DFT results

Compound & Symmetry & Case & Functional & Remark & Result & lab value \\
\hline
calcite-type InBO3 & R-3c & - & HSE06@PBE & - & calculated VBM–CBM gap 4.65 eV & band gap 5.3 eV (calcite type, powder) \\
TiWZr₂O₈ & Pm & - & r2SCAN+rVV10 & doubtful & DOS within ~0.4 eV of E_F 0.238 states/eV per atom; spin polarization near the Fermi level 89.67 % & - \\
Ca3PSb & Pmm2 & -2.25% biaxial strain in the (010) plane, other dimensions held & GW (G₀W₀@PBE) & - & calculated direct band gap 0.864 eV & - \\
AlIn₃P₄ & R3m & (0001) biaxial strain, ε = -1% & PET-OMAD-S (machine-learned potential) & - & strain energy per atom 2.190 meV/atom; half-trace of the in-plane stress tensor (compression negative) -1.464 GPa & - \\
MoTiN₂ & Pmm2 & +2% equibiaxial strain in (100), other strain components zero & DFT-PBEsol & - & nearest-neighbor distance averaged over all atoms 2.155 Å; minimum first-shell coordination distance d_min of N 2.150 Å; longest N bond length in the first coordination shell 2.178 Å & - \\
SrHfCu2Sb4 & P4mm & at 4 GPa & PET-MAD-S 1.6 (machine-learned potential) & - & volume per atom 21.7 Å^3/atom & - \\
AlGaAs₂ & P3m1 & - & DFT (LDA) & - & C33 159.1 GPa; C44 34.90 GPa; isotropic Poisson ratio (VRH) 0.256; theoretical Vickers hardness (H_v, empirical model) 6.516 GPa; longitudinal sound velocity v_l (polycrystalline) 5.349 km s⁻¹; v_t (polycrystal) 3.064 km s⁻¹ & - \\
PtTe₂ & P3̄m1 & (101̄0) biaxial strain, ε = -1.5% & DFT-PBE & without LO-TO splitting & maximum zone-center phonon frequency (no LO-TO splitting) 166 cm-1 & - \\
SnSiO₄ & P2 & (100) biaxial strain, ε = +1.2% & HSE06@PBE & - & calculated direct band gap 3.990 eV & - \\
CaAl2ZrO6 & P4/mmm & - & DFT-r2SCAN & - & ΔH_f -3.22 eV/atom & - \\
RbGeI3 & Pm-3m & - & DFT-r2SCAN & - & ρ 4.377 g cm⁻³; nearest-neighbor distance averaged over all atoms 3.189 Å; lattice parameter a 5.891 Å; mean bond length between the Rb site and its 12 nearest neighbours 4.166 Å & a = 5.994 Å (diffraction) \\
Ti3Ir3GeSi2 & P-6 & - & DFT-PBE & - & volume per atom 14.9 Å^3/atom & - \\
Ta₅ZrC₆ & P3̄m1 & -3% equibiaxial strain in (0001), other strain components zero & DFT-r2SCAN & - & DOS within ~0.4 eV of E_F 0.271 states/eV per atom; strain energy per atom 52.73 meV/atom; half-trace of the in-plane stress tensor (compression negative) -26.20 GPa & - \\
NbYO₄ & P4̄m2 & - & DFT-PBEsol & - & lattice parameter a 3.555 Å; c-axis length 5.346 Å; ρ 6.041 g cm⁻³; nearest-neighbor distance averaged over all atoms 2.088 Å; min. NN distance for Nb 2.013 Å & NbYO4 (β-fergusonite, C2/c): density 5.57 g/cm³ (calculated from cell) \\
BiLiO₂ & P6₃/mmc & - & SevenNet-l3i5 (machine-learned potential) & without LO-TO splitting & maximum zone-center phonon frequency (no LO-TO splitting) 814 cm-1 & - \\
CaGe₂ & I4/mmm & - & DFT-PBE & - & ΔH_f -0.30 eV/atom & - \\